Calculated properties

When CuV$_{5}$ [Cmmm, no. 65] is calculated with HSE, the calculated energy band gap is 0.00 eV.

We ran PBEsol+DMFT on As substituting for S (next to 3 Cr and 1 In) in CuInCr4S8 [F-43m] (1 in 16) and found that its largest long-lived d-shell local moment in the paramagnetic state is 3.175 μB and its largest instantaneous d-shell moment m$_{inst}$ is 3.396 μB.

When neutral antisite Ga on the In sublattice in ordered In$_{0.4}$Ga$_{0.4}$Al$_{0.2}$N [I-4m2, no. 119] (50-atom supercell) is calculated with LDA, the calculated largest spacing between adjacent energy levels near the Fermi level is 1.065 eV and the calculated HOMO-LUMO energy gap ΔE$_{HL}$ is 1.065 eV.

We ran HISS on InSb3S2Te4 [P1] and found that its calculated energy band gap is 0.75 eV.

We ran r²SCAN on a neutral Fe-on-Al antisite in MnFeAl2 [Fm-3m] (32-atom cell) and found that its N(E) within ~0.4 eV of E$_{F}$ is 0.653 states/eV per atom, its DOS spin polarization near E$_{F}$ is -41.27 % and its largest on-site spin moment is 3.335 μB.

When the (100) surface of Sc4IrBi2 [I4/mcm] (11.0 Å film) is calculated with GGA-PBEsol, the work function Φ is 3.79 eV.

We ran rev-vdW-DF2 on Sb6TeO12 [R-3] (remark: doubtful) and found that its m$_{e}$* is 2.11 m0.

When Ni$_{2}$Co$_{3}$RuTa$_{2}$ [Cmmm, no. 65] is calculated with r²SCAN, the formation energy from the elements is -0.22 eV per atom.

We ran r2SCAN+rVV10 on the (110) surface of Fr5Br2I3 [C2/m] (20.3 Å film) (remark: doubtful: it includes the strain energy of another functional's geometry) and found that its specific surface energy is 0.24 J m⁻².

When BiInNi$_{3}$ [P-6m2, no. 187] is calculated with PET-OMat-S (machine-learned potential), the bulk modulus is 111 GPa.

We ran MACE-MPA-0 (machine-learned potential) on an Al atom occupying an In lattice site in wolframite-type indium tantalate (1-in-8 replacement) and found that its substitutional energy is -2.84 eV.

When V$_{2}$Sr$_{2}$BaO$_{8}$ [R3m, no. 160] is calculated with WC (remark: doubtful: it includes the strain energy of another functional's geometry), the formation energy from the elements is -3.12 eV per atom.

When the Ga$_{2}$V$_{2}$Nb (001) surface [C2/m, no. 12] (4.8-Å-thick slab) is calculated with GGA-PBEsol, the net spin moment is 0.72 μB/atom.

When Mg substituting for Na (site 2 of 2) in Na2CaSnBr6 [#146] (1/6 substitution) is calculated with r²SCAN (remark: doubtful: two programs disagree under PBEsol), the largest on-site spin moment is 0.382 μB.

When a La atom occupying an Y lattice site in M-type yttrium tantalate (12.5% La substitution) is calculated with revPBE0, the calculated largest spacing between adjacent energy levels near the Fermi level is 6.554 eV and the calculated HOMO-LUMO energy gap ΔE$_{HL}$ is 6.554 eV. In the lab, undoped YTaO4 (C2/c) shows a band gap of 5.0 eV (transmittance).

When a neutral Sn vacancy (12-fold site) in Sr3Pd4Sn7 [P-1] (28-atom cell, from the pure elements) is calculated with r2SCAN+SOC (remark: doubtful: it includes the strain energy of another functional's geometry), the energy of formation is 0.89 eV.

We ran HSE03 on neutral antisite Nb on the Ge sublattice in NbZrCGe [P-3m1, no. 164] (32-atom supercell) and found that its N(E) within ~0.4 eV of E$_{F}$ is 0.380 states/eV per atom.

We ran SevenNet-l3i5+D3(BJ) (machine-learned potential) on a neutral Se self-interstitial in ordered Mg$_{0.125}$Zn$_{0.875}$S$_{0.5}$Se$_{0.5}$ [P1, no. 1] (32 atoms per supercell, pure elements as reference) and found that its energy of formation is 1.60 eV.

We ran HSE on BiAg$_{5}$Pd$_{6}$ [Cmmm, no. 65] (remark: doubtful: it includes the strain energy of another functional's geometry) and found that its formation energy from the elements is -0.23 eV per atom.

We ran GGA-PBEsol on a Mo atom occupying a W lattice site in WVGeSi$_{3}$ [Amm2, no. 38] (1-in-6 replacement) and found that its substitutional energy is -0.44 eV.

We ran HSE on a neutral Al-on-Ta antisite in TaIrAl [P-62m] (27-atom cell) and found that its N(E) within ~0.4 eV of E$_{F}$ is 0.306 states/eV per atom.

We ran vdW-DF2 on monoclinic silver carbonate and found that its V/N is 14.2 Å³ per atom. Measurements on Ag2CO3 (P21/m) find a volume of 12.57 Å³/atom (diffraction).

We ran RS-DDH on a neutral I vacancy (next to 2 Ga and 1 Y) in GaYI$_{4}$ [C2/m, no. 12] (36-atom supercell) and found that its largest on-site spin moment is 0.187 μB.

We ran r²SCAN on a Pd atom occupying an Au lattice site in AlCuAu [Ama2, no. 40] (1-in-12 replacement) and found that its substitutional energy is -0.74 eV.

We ran HSE12s on the Zn$_{2}$BeSe$_{2}$Te (11-20) surface [P3m1, no. 156] (6.0-Å-thick slab) and found that its calculated lowest direct band-gap energy E$_{dir}$ is 2.873 eV.

When La$_{5}$Si$_{2}$O$_{12}$ [C2/m, no. 12] is calculated with MACE-MPA-0 (machine-learned potential), the G$_{Hill}$ is 47.91 GPa, the isotropic Young's modulus in the Voigt–Reuss–Hill (VRH) scheme is 127.8 GPa, the ν$_{VRH}$ is 0.334, the longitudinal sound speed in the polycrystalline material is 5.829 km/s, the polycrystalline shear wave velocity is 2.909 km/s and the Debye temperature (elastic) is 398.0 K.

When a neutral C vacancy (next to 5 Hf and 1 Ta) in Ta$_{2}$Hf$_{5}$C$_{7}$ [P-1, no. 2] (28-atom supercell) is calculated with OFR2, the N(E) within ~0.4 eV of E$_{F}$ is 0.226 states/eV per atom.

We ran HISS on the W$_{5}$Ta$_{6}$Ti (001) surface [Immm, no. 71] (13.6-Å-thick slab) and found that its work function Φ is 5.07 eV.

We ran PET-MAD-S 1.6 (machine-learned potential) on the (001) surface of InBr2 [Pnna] (5.2 Å film) and found that its specific surface energy is 0.06 J m⁻².

We ran r2SCAN+D4 on a neutral O interstitial defect in ordered In$_{0.5}$Ga$_{0.5}$Se$_{0.5}$Te$_{0.5}$ [P3m1, no. 156] (36 atoms per supercell, pure elements as reference) and found that its energy of formation is -2.06 eV.

When a neutral N vacancy in InHf$_{4}$GeN$_{2}$ [P-6m2, no. 187] (32 atoms per supercell, pure elements as reference) is calculated with LDA (remark: doubtful: it includes the strain energy of another functional's geometry), the energy of formation is 5.32 eV.

We ran HSEsol on PbB$_{2}$O$_{3}$F$_{2}$ [P31m, no. 157] and found that its calculated energy band gap is 6.70 eV.